Simulation summary

Task: estimate the PBEsol result for Br6InK2Tl3 (C2) (remark: without LO-TO splitting).
Answer: top optical phonon 123 cm⁻¹

Q: What does PBEsol give for NbZnPt2 (P4/mmm) (remark: without LO-TO splitting)?
A: The top optical phonon is 219 cm⁻¹.

Q: What does PBEsol+DMFT give for CSnTiZr (P6_3mc) (cell parameters taken from ScZrSnC)?
A: The largest lasting moment of a d shell in the paramagnet is 0.118 μB, the largest instantaneous moment of a d shell is 1.569 μB and the mass enhancement of the quasiparticles is 1.080.

Q: What does PBEsol give for Co2CsP2 (I4/mmm) (+1.6% [001] uniaxial strain)?
A: The density of states within about 0.2 eV of the Fermi level is 0.413 states/eV per atom, the energy relative to the unstrained cell is 1.090 meV/atom and the uniaxial stress, positive in tension is 1.205 GPa.

Q: What does r2SCAN+rVV10 give for Ni2Ti (Cmcm) (+1% [010] uniaxial strain) (remark: doubtful: the average over energy may be far from the value at the Fermi level itself, and can even change the other way)?
A: The density of states within about 0.2 eV of the Fermi level is 0.849 states/eV per atom.

Q: What does r2SCAN give for C3Mo2NbTa (R3m)?
A: The energy of formation is -0.29 eV per atom.

Q: What does r2SCAN give for Br4In2Se (I4/mmm)?
A: The volume is 34.9 Å³ per atom.

Task: estimate the PBEsol result for half-Heusler AsIrTi (F-43m).
Answer: calculated smallest direct gap 0.887 eV

Task: estimate the LDA result for HRbSbSc (P3m1) (remark: doubtful: it relaxed to a cell whose proportions differ from the given one's by over 8%).
Answer: volume 28.3 Å³ per atom

Task: estimate the rVV10 result for S6SnTiZr (P3m1).
Answer: lowest optical phonon at the zone centre (negative if imaginary) -56.42 cm⁻¹

Task: estimate the PET-MAD-S 1.6 (machine-learned potential) result for F6RaRb (Pm-3).
Answer: energy of formation -2.45 eV per atom

Q: What does r2SCAN give for Ba2GeSe4 (Ama2) (-0.8% (001) biaxial strain)?
A: The static permittivity is 11.1.

Q: What does MACE-MPA-0 (machine-learned potential) give for HgTe (F-43m) (-3% (001) biaxial strain)?
A: The lowest optical phonon at the zone centre (negative if imaginary) is 98.48 cm⁻¹.

Task: estimate the LAK result for CaCu2Ni (R3m) (remark: doubtful: it includes the strain energy of another functional's geometry).
Answer: energy of formation 0.00 eV per atom

Task: estimate the r2SCAN result for B19 PtV (Pmma).
Answer: lowest optical phonon at the zone centre (negative if imaginary) 77.97 cm⁻¹

Task: estimate the r2SCAN+D3(BJ) result for Ba2CaSrTe4 (I4/mmm) (remark: doubtful).
Answer: mean electron mass 0.37 electron masses

Q: What does r2SCAN give for SnTa5 (Cmmm)?
A: The energy of formation is -0.04 eV per atom.

Task: estimate the PBEsol result for Mo5Ni2V (P-4m2).
Answer: bulk modulus 260 GPa

Q: What does HSE06 give for w-BN (P6_3mc) (+0.5% (11-20) biaxial strain)?
A: The calculated smallest direct gap is 9.888 eV.
Experimentally, BN (hexagonal (layered), P63/mmc) has a smallest direct gap of 6.42 eV (film, 300 K, photocurrent excitation spectroscopy).

Q: What does r2SCAN+D3(BJ) give for ZrTiSe3S3 (Pm)?
A: The hole mass (harmonic mean over directions) is 0.516 m_e, the highest zone-centre vibration of the computed cell is 445.3 cm⁻¹ and the energy of mixing from ZrTiS6 and ZrTiSe6 in the Pm structure is 7.510 meV/atom.

Task: estimate the r2SCAN result for GeNi2PdPtSi (P4mm).
Answer: lattice constant a 3.577 Å, lattice constant c 6.120 Å, density 11.02 g/cm³, mean distance to the nearest neighbour 2.345 Å and mean distance from Pd to its 13 nearest neighbours 2.833 Å

Q: What does SevenNet-l3i5 (machine-learned potential) give for N4Ti2WZr (Pmm2)?
A: The shear modulus (Hill average) is 74.46 GPa, the Young's modulus (Hill average) is 201.4 GPa, the Poisson's ratio (Hill average) is 0.352, the longitudinal speed of sound in a polycrystal is 6.193 km/s, the transverse speed of sound in a polycrystal is 2.958 km/s and the elastic Debye temperature is 453.6 K.

Q: What does PBEsol give for CdSe7Y4 (Cm)?
A: The hole mass (harmonic mean over directions) is 0.520 m_e, the shear modulus (Hill average) is 29.80 GPa, the Young's modulus (Hill average) is 77.96 GPa, the Poisson's ratio (Hill average) is 0.308 and the longitudinal speed of sound in a polycrystal is 4.338 km/s.

Q: What does rVV10 give for Bi2PbS4 (R-3m)?
A: The lowest optical phonon at the zone centre (negative if imaginary) is 30.67 cm⁻¹.

Task: estimate the TASK result for Hg2SeTe2Zn (I-4m2).
Answer: mean electron mass 0.04 electron masses

Task: estimate the PBEsol result for MgZnSi2As4 (Pc).
Answer: longitudinal speed of sound in a polycrystal 5.207 km/s, transverse speed of sound in a polycrystal 2.831 km/s and elastic Debye temperature 333.8 K

Q: What does r2SCAN give for alpha-NaFeO2-type SrHfN2 (R-3m) (+2% biaxial strain in the (0001) plane, other dimensions held)?
A: The mean distance to the nearest neighbour is 2.375 Å, the shortest distance from Sr to its first shell of neighbours is 2.662 Å and the longest distance from Sr to its first shell of neighbours is 2.662 Å.

Q: What does r2SCAN give for MgCu2SiS4 (Pmn21) (+1.5% biaxial strain in the (001) plane)?
A: The static permittivity is 8.1.

Task: estimate the SevenNet-0 (machine-learned potential) result for MgSn3Sr (I-4m2).
Answer: energy of formation -0.37 eV per atom

Task: estimate the SevenNet-l3i5 (machine-learned potential) result for AlAsB2GaSb3 (Pm).
Answer: energy of formation 0.22 eV per atom

Task: estimate the r2SCAN result for B2NP (P-4m2).
Answer: energy of formation -0.36 eV per atom

Task: estimate the PBEsol result for HfO8Sn3 (P-4m2) (-0.5% [001] uniaxial strain).
Answer: volume 13.8 Å³ per atom